Compound	Space group	Case	Theory	Remark	Result	observed
orthorhombic yttrium tantalate	Pmn2₁, #31	neutral yttrium vacancy (V_Y), 24-atom cell	HSEsol	-	theoretical largest eigenvalue gap in the neighborhood of the Fermi level 2.588 eV; theoretical highest occupied to lowest unoccupied eigenvalue gap 2.588 eV; net spin magnetization integrated over the cell 3 μ_B; largest atomic spin magnetic moment 0.743 μ_B	YTaO4 (phase not stated): optical gap 5.1 eV (undoped, absorption and luminescence spectra)
trigonal Ta₅VCN₅	P3m1, #156	neutral carbon vacancy (Vac_C), 48-atom cell, from the pure elements	PET-MAD-S 1.6 (machine-learned potential)	-	energy of formation 2.05 eV	-
monoclinic hafnium germanate	P2₁/c, #14	-	r2SCAN+rVV10	-	effective mass of electrons 0.45 m_e	-
trigonal ordered Zr₀.₂₅Ti₀.₇₅Zn₂	P3m1, #156	-	r2SCAN+D3(BJ)-ATM	-	near-Fermi-level density of states (DOS, window half-width ≈ 0.4 eV) 0.435 states/eV per atom; spin polarization around the Fermi energy -7.38 %; largest atomic spin magnetic moment 1.420 μ_B	-
monoclinic Sb₃AsTe₃	C2/m, #12	neutral lithium interstitial defect (Liᵢ), 42-atom cell	HSE06+D3(BJ)	-	near-Fermi-level density of states (DOS, window half-width ≈ 0.4 eV) 0.302 states/eV per atom	-
rhombohedral Bi₂AsSe	R-3m, #166	(11-20) face, 10.2 Å film	LDA	-	work function φ 4.50 eV	-
tetragonal ScGeSe	P4/nmm, #129	(100) face, 11.0 Å film	HSE06	doubtful: it includes the strain energy of another functional's geometry	surface energy σ 1.06 J m⁻²	-
trigonal MoZnInF₆	P312, #149	neutral molybdenum self-interstitial (Moᵢ), 27-atom cell	PBEsol	doubtful	largest atomic spin magnetic moment 2.304 μ_B	-
tetragonal HfCu₂	I4/mmm, #139	(110) face, 9.2 Å film	PBEsol	-	near-Fermi-level density of states (DOS, window half-width ≈ 0.2 eV) 0.462 states/eV per atom	-
orthorhombic Co₅GaB₂	Immm, #71	-	r²SCAN	doubtful: it relaxed to a cell whose proportions differ from the given one's by over 8%	longitudinal acoustic velocity (polycrystalline average) 6.444 km s⁻¹; transverse elastic wave velocity in the polycrystal 3.465 km s⁻¹; elastic Debye temperature θD 537.1 K	-
trigonal ordered Ta₀.₅Nb₀.₅MoP₂	P3m1, #156	neutral phosphorus vacancy (V_P) (site 7 of 8), 48-atom cell	r²SCAN	-	near-Fermi-level density of states (DOS, window half-width ≈ 0.4 eV) 0.457 states/eV per atom	-
orthorhombic YBO₂Se	Cmc2₁, #36	sulfur dopant on an oxygen site (S_O) (next to 2 B), 1 in 12	DD-r2SCANH	-	theoretical largest eigenvalue gap in the neighborhood of the Fermi level 4.176 eV; theoretical highest occupied to lowest unoccupied eigenvalue gap 4.176 eV	undoped YBO2Se (Cmc21): band gap 3.45 eV (optical)
cubic Mg₆ZrO₈	Fm-3m, #225	sulfur dopant on an oxygen site (S_O) (5-fold site), 1 in 32	rMS-RPBEl	-	theoretical largest eigenvalue gap in the neighborhood of the Fermi level 4.040 eV; theoretical highest occupied to lowest unoccupied eigenvalue gap 4.040 eV	-
tetragonal Fe₂Co₃Pd₃	P-4m2, #115	neutral cobalt vacancy (V_Co) (next to 2 Co, 4 Fe and 6 Pd), 32-atom cell	r²SCAN	-	near-Fermi-level density of states (DOS, window half-width ≈ 0.4 eV) 0.643 states/eV per atom; spin polarization around the Fermi energy -60.05 %; net spin magnetization integrated over the cell 49.71 μ_B; largest atomic spin magnetic moment 3.389 μ_B	-
Zr4TiAl3	Fmmm	-	r²SCAN	-	near-Fermi-level density of states (DOS, window half-width ≈ 0.4 eV) 0.746 states/eV per atom; spin polarization around the Fermi energy -6.46 %; largest atomic spin magnetic moment 1.185 μ_B	-
monoclinic Ca₃Pt₇Cu₂	C2/m, #12	-	r²SCAN	-	unit-cell edge length a 9.324 Å; lattice constant b 5.383 Å; cell length c 9.052 Å	-
AgAlTeSe	I212121	-	PET-OMat-S+D3(BJ) (machine-learned potential)	-	bulk modulus B 52 GPa	-
A15 trichromium silicide	-	-	revTPSS	-	near-Fermi-level density of states (DOS, window half-width ≈ 0.4 eV) 0.683 states/eV per atom	-
MgZrPtAg	F-43m	(110) surface, 7.0 Å film	mBEEF	-	work function φ 4.03 eV	-
K2LiGaP2	Ibam	-	HSE06	doubtful	directional harmonic mean hole mass ⟨1/mh*⟩⁻¹ 0.812 m_e	-
tetragonal Sc₅MnCu₄	P4/mmm, #123	(101) face, 12.5 Å film	PBEsol	-	surface energy σ 1.76 J m⁻²	-
cubic Ti₆Pt₇Al₁₆	Fm-3m, #225	niobium dopant on a titanium site (Nb_Ti), 1 in 6	MACE-MPA-0 (machine-learned potential)	-	energy of substitution 0.16 eV	-
tetragonal Sc₃Zn₂In	P4/mmm, #123	tungsten dopant on a scandium site (W_Sc) (8-fold site), 1 in 12	HSE06	-	energy of substitution 2.56 eV	-
InAl4N5	I-4	(100) surface, 10.6 Å film	HSE06	-	surface energy σ 3.55 J m⁻²	-